formula  space group  case  lab value  functional  remark  result
vanadium monoxide  F-43m  -  -  HSE06 hybrid DFT  not the ground state  D(E) averaged from about 0.4 eV below to about 0.4 eV above EF 0.340 states/eV per atom; spin polarization ratio near the Fermi energy -15.04 %; maximum spin magnetic moment on a single atom 1.875 Bohr magnetons; ΔE (vs. R-3m phase) -411.0 meV/atom
TaMoSSe3  P-3m1  at 8 gigapascals  -  LDA (VWN)  -  D(E) averaged from about 0.4 eV below to about 0.4 eV above EF 0.361 states/eV per atom
C3H5N3O8  Cmc2_1  ε_biax = -1% in the (001) plane  unstrained C3H5N3O8 (Cmc21): volume 10.48 Å³/atom (293 K, diffraction)  r²SCAN+rVV10  -  cell volume per atom 9.6 A^3/atom
Cs2ThI6  Fm-3m  -  -  PET-OMat-S (machine-learned potential)  -  polycrystalline longitudinal elastic wave velocity vl 1.604 km s⁻¹; isotropic aggregate VS 0.860 km s⁻¹; Debye temperature from elastic constants 76.30 K